As measured, unstrained MoWSe4 (alloy, P63/mmc) has a smallest direct gap of 1.6 eV (80 K, reflectance). With GGA-PBEsol, we obtain for hexagonal MoWSe4 [P-6m2] ((0001) biaxial strain, ε = -2%) a computed smallest direct gap of 1.482 eV.